Calculated properties

Compound  Symmetry  System  Functional  Result  lab value
rock salt LaO  Fm-3m  -  PBEsol, Reuss's bound at 300 K  Reuss lower bound on the bulk modulus at T = 300 K from GGA-PBEsol 133.7 GPa  -
NaLiH2  R-3m  -  r²SCAN  theoretical density 1.21 g/cc  -
niccolite (NiAs)  -  -  r²SCAN  average volume per atom 14 Å^3/atom  volume = 14.07 Å³/atom (diffraction)
YRh2Zn3  Pma2  element: Y  r²SCAN, harmonic  RMS displacement of Y along one axis at 298 K (r2SCAN) 0.118 Å  -
LiSrP  Pnma  -  GW (G₀W₀@r²SCAN)  theoretical VBM–CBM gap 2.3 eV  -
LiBO2  I-42d  -  r²SCAN  electronic dielectric constant 2.81; min. optical phonon freq. 304 1/cm; frequency of the highest optical mode at the Γ point (LO–TO splitting included) 1208 1/cm; 1/ε∞ − 1/ε_0 0.226  -
HF  Cmc2_1  -  r²SCAN  heat of formation -1.6 eV per atom  -
LaAu2ThN2  P4mm  -  r²SCAN  average volume per atom 22 Å^3/atom  -
PdPtCuGa  P4/nmm  -  GGA-PBEsol  heat of formation -0.5 eV per atom  -
NaLaSe2  R-3m  -  HSE  theoretical Eg^dir 3.48 eV; theoretical density 4.65 g/cc; energy above the convex hull of competing phases -58 meV atom⁻¹  -
B2P2O7F2  C2  -  HSE  theoretical VBM–CBM gap 8.3 eV  -
YbAu  Pm-3m  -  PBEsol with the coupling to phonons  electronic specific heat coefficient γ 5.09 mJ/(mol K²)  -
NbRu2Zn  Fm-3m  -  isotropic Eliashberg theory in r²SCAN  superconducting critical temperature Tc (isotropic Migdal–Eliashberg, r2SCAN) 1.2 K  -
LiMgSi  P-62m  -  r²SCAN  average volume per atom 17 Å^3/atom  -
TlYTe2  R-3m  -  a fit to the RPA's screening (on r²SCAN's bands)  screening parameter μ 1.17 Å⁻¹  -
ScCu2Si2  I4/mmm  -  r²SCAN+rVV10  magnetization M 0.0 μB/atom  -
1T'''-MoS2  P31m  -  r²SCAN+D4 with independent particles and r²SCAN+D4's gap, where absorption reaches 1 per μm  photon energy at α = 1 × 10⁴ cm⁻¹ 0.68 eV  -
PtGeO4  P2/m  -  HSE  theoretical VBM–CBM gap 1.4 eV  -
Li2TiO3  Imm2  -  HSE  average volume per atom 9 Å^3/atom  Li2TiO3 (C2/c): volume = 8.86 Å³/atom (diffraction)
Rb2SeI2Br4  I4/m  -  r²SCAN+rVV10  heat of formation -1.0 eV per atom  -
KVOF4  Pna2_1  -  r²SCAN  magnetization M 0.0 μB/atom  -
AgBiSeBr2  Cmcm  -  HSE  theoretical VBM–CBM gap 1.3 eV  -
CuPt-ordered InGaAs2  -  -  r²SCAN+rVV10  maximum eigenvalue of the hole effective-mass tensor 1.00 m₀; VB1–VB2 splitting at the VBM 0.00 eV; closest approach in energy of the next band to the lowest conduction band in the vicinity of the CBM 1.20 eV; smallest energy separation to the next band among states near the valence band maximum 0.00 eV; average effective mass of the heavier carrier 0.34 m₀; contrast between the preferred directions of electrons and holes 2.2  -
KTlTe2  P-6m2  -  r²SCAN+rVV10  heat of formation -0.6 eV per atom  -
NiAs-type BaO  P6_3/mmc  -  a calculation of effective masses (r²SCAN on HSE06's structure, without spin-orbit coupling)  ⟨mh*⟩ 1.215 m₀; electron density-of-states effective mass 1.267 m₀; electron effective mass in the lightest direction 0.499 m₀; effective electron mass mn* in the direction of largest mass 0.633 m₀; interband spacing to the next-higher band at the electron band edge 2.44 eV; valence-band DOS effective mass 3.083 m₀  BaO (phase not stated): electron mass = 0.59 m_e (600 K, Hall mobility)
Zr2AlO  P6_3/mmc  -  r²SCAN  theoretical density 5.85 g/cc; energy above the convex hull of competing phases 186 meV atom⁻¹; cohesive energy (E_coh) 5.99 eV per atom; electronic DOS g(EF) 0.55 per eV per atom  -
BaHgGe  P6_3/mmc  -  r²SCAN  average volume per atom 30 Å^3/atom  -
ScAuSi  P-6m2  -  r²SCAN  rms group velocity of electrons at the Fermi energy 3.86 10⁵ m/s  -
Li2(OH)F  I4mm  -  r²SCAN+rVV10, averaged at 300 K  ⟨mh*⟩ 10.80 m₀  -
CaSO4  I222  -  r²SCAN, of the electrons alone, at long wavelengths  refractive index 1.557; optical anisotropy Δn 0.065  CaSO4 (Cmcm): refractive index = 1.57 (anhydrous); CaSO4 (anhydrite, Cmcm): size of the birefringence = 0.044 (at 589 nm)
perovskite CaSnO3  -  -  r²SCAN  pressure coefficient of the mean refractive index -3.18 10⁻³ per GPa; largest stress-optical coefficient 3.34 per TPa; maximum acousto-optic figure of merit M2 for longitudinal waves 1.85 10⁻¹⁵ s³/kg; maximum n⁷p²/(ρv) for Brillouin scattering 47.2 10⁻⁹ m² s/kg  -
CsN3  C2/m  -  r²SCAN+rVV10  theoretical density 3.64 g/cc; energy above the convex hull of competing phases 6 meV atom⁻¹; cohesive energy (E_coh) 4.04 eV per atom  CsN3 (I4/mcm): density = 3.5 g/cm³ (approximate)